Computed values

compound  space group  case  functional  remark  result  lab value
NbSe2  -  neutral Nb vacancy in a sheet, 36-atom cell  DFT-LDA  -  WF 5.71 eV  -
IrSr$_{3}$NaO$_{6}$  R$\bar{3}$c  -  DFT (PBEsol)  -  enthalpy of formation -2.18 eV atom⁻¹  -
Ca3In2As4  Pnnm  neutral Ca vacancy (10-fold site), 36-atom cell, from the pure elements  DFT (PBEsol)  doubtful  E$_{f}$ 3.90 eV  -
InAlAsBi  R3m  -  r²SCAN+D3(BJ)  -  enthalpy of formation -0.20 eV atom⁻¹  -
L12 PdNi$_{3}$  Pm$\bar{3}$m  (111) facet, t$_{film}$ = 6.3 Å  WC  -  magnetic moment per atom 0.66 μB per atom  -
SnAuLa  P6$_{3}$mc  lithium-for-gold substitution, biaxial ε$_{∥}$ = +1.2% on (0001), 25% Li  DFT (PBE)  -  density of states N(E) averaged over approximately E$_{F}$ ± 0.4 eV 0.227 states/eV per atom  -
PdSe  P6$_{3}$/mmc  (11$\bar{2}$0) facet, t$_{film}$ = 7.6 Å  r2SCAN meta-GGA  doubtful: it includes the strain energy of another functional's geometry  surface energy σ 0.57 J m⁻²  -
BAs  P6$_{3}$/mmc  two-dimensional crystal, 2 ML  optB88-vdW  -  ionization potential 5.16 eV  -
Al$_{2}$NiTa  I$\bar{4}$m2  (100) facet, t$_{film}$ = 7.6 Å  DFT (PBE)  -  density of states N(E) averaged over approximately E$_{F}$ ± 0.2 eV 0.824 states/eV per atom  -
Co3B  Pnma  (010) surface, 9.8 Å film  DFT (PBEsol)  -  density of states N(E) averaged over approximately E$_{F}$ ± 0.2 eV 1.147 states/eV per atom; degree of spin polarisation around E$_{F}$ -59.33 %; largest atomic spin magnetic moment 1.363 μB  -
InSb-I  -  selenium-for-antimony substitution, 1/16 substitution  DFT (PBE)  -  theoretical E$_{LUMO}$ − E$_{HOMO}$ 0.000 eV  -
ZnCdMg$_{2}$O$_{4}$  P4mm  neutral antisite magnesium on the cadmium sublattice, 32 atoms/cell  PBE0@PBE  -  theoretical largest eigenvalue gap in the neighborhood of the Fermi level 2.492 eV; theoretical E$_{LUMO}$ − E$_{HOMO}$ 2.492 eV  -
Mg$_{2}$CaAs$_{2}$  P$\bar{3}$m1  neutral antisite calcium on the magnesium sublattice, pure-element reservoirs, 30-atom supercell  r2SCAN meta-GGA  -  E$_{f}$ -0.17 eV  -
franklinite (Fe$_{2}$ZnO$_{4}$)  -  -  DFT (PBEsol)  not the ground state  degree of spin polarisation around E$_{F}$ -5.57 %  -
GeSb$_{2}$Te$_{4}$  R3m  two-dimensional crystal, thickness 1 layer  rev-vdW-DF2  -  theoretical band gap 0.38 eV  -
zinc blende GaP  F$\bar{4}$3m  (110) facet, t$_{film}$ = 9.7 Å  DFT (PBE)  -  ionization potential 5.34 eV  ionisation energy = 6.01 eV ((110) face)
CoFe  Cmmm  (010) surface, 12.0 Å film  DFT (PBEsol)  -  density of states N(E) averaged over approximately E$_{F}$ ± 0.2 eV 0.946 states/eV per atom; degree of spin polarisation around E$_{F}$ -63.30 %; largest atomic spin magnetic moment 2.789 μB  -
MoSSe  P6$_{3}$mc  two-dimensional crystal, 3 ML  HSE06@PBE  doubtful  electron affinity (EA) 5.27 eV  -
Mo$_{3}$VN$_{4}$  P$\bar{3}$m1  -  rSCAN  -  density of states N(E) averaged over approximately E$_{F}$ ± 0.4 eV 0.397 states/eV per atom  -
ordered InP$_{0.6}$As$_{0.4}$  Cm  -  HSE06+D3(BJ)  -  theoretical largest eigenvalue gap in the neighborhood of the Fermi level 1.066 eV; theoretical E$_{LUMO}$ − E$_{HOMO}$ 1.066 eV  InP0.6As0.4 (alloy, F-43m): band gap = 0.93 eV (film, 4 K, photoluminescence)
β-Tl  -  (111) facet, t$_{film}$ = 12.6 Å  DFT (PBE)  doubtful  surface energy σ 0.24 J m⁻²  Tl (phase not stated): mean surface energy = 0.562 J/m² (525 to 559 K)
Al$_{2}$GaAsSb$_{2}$  Pm  neutral arsenic vacancy (next to 2 Al and 2 Ga), 24 atoms/cell  SCAN  doubtful: the moment doesn't fit the electron count, so bands are partly filled on this k-mesh  total spin moment m$_{s}$ of the cell 0.781 μB; largest atomic spin magnetic moment 0.091 μB  -
In$_{5}$AlAs$_{6}$  Cm  (010) facet, t$_{film}$ = 12.8 Å  DFT (PBEsol)  -  mean nearest-neighbour distance 2.560 Å; film thickness (nucleus to nucleus) 11.32 Å; shortest interatomic distance d$_{min}$ 2.461 Å  -
PdCoFe$_{2}$  P4/mmm  (110) facet, t$_{film}$ = 7.8 Å  DFT (PBE)  -  density of states N(E) averaged over approximately E$_{F}$ ± 0.2 eV 0.931 states/eV per atom; largest atomic spin magnetic moment 2.993 μB  -
BaMn2P2  I4/mmm  (101) surface, 3.6 Å film  DFT (PBEsol)  -  WF 4.00 eV  -
GeSi$_{2}$N$_{4}$  Imma  carbon-for-nitrogen substitution (next to 1 Ge and 3 Si), C doping level: 6.25%  rSCAN  -  total spin moment m$_{s}$ of the cell 1 μB; largest atomic spin magnetic moment 0.297 μB  -
In2AlSbAs2  P3m1  (11-20) surface, 8.7 Å film  HSE06 hybrid DFT  -  ionization potential 5.33 eV  -
Ni$_{2}$Y$_{2}$Ge  Immm  (100) facet, t$_{film}$ = 4.1 Å  DFT (PBEsol)  -  density of states N(E) averaged over approximately E$_{F}$ ± 0.2 eV 0.789 states/eV per atom  -
Zn$_{2}$CdSeTe$_{2}$  P3m1  -  HSE06 hybrid DFT  -  theoretical min. direct gap 1.165 eV  -
Ni$_{5}$CoFe$_{2}$  Pmmm  chromium-for-iron substitution, 1/8 substitution  DFT (PBEsol)  -  density of states N(E) averaged over approximately E$_{F}$ ± 0.4 eV 0.895 states/eV per atom; degree of spin polarisation around E$_{F}$ -30.57 %; total spin moment m$_{s}$ of the cell 38.84 μB; largest atomic spin magnetic moment 2.814 μB  -
Ca2NBr  R-3m  (11-20) surface, 3.7 Å film  HSE06@PBE  -  theoretical band gap 1.96 eV  -
zinc blende AlAs  F$\bar{4}$3m  (110) facet, t$_{film}$ = 4.1 Å  HSE06 hybrid DFT  -  theoretical band gap 2.66 eV  bulk AlAs (F-43m): band gap = 2.16 eV (approximate)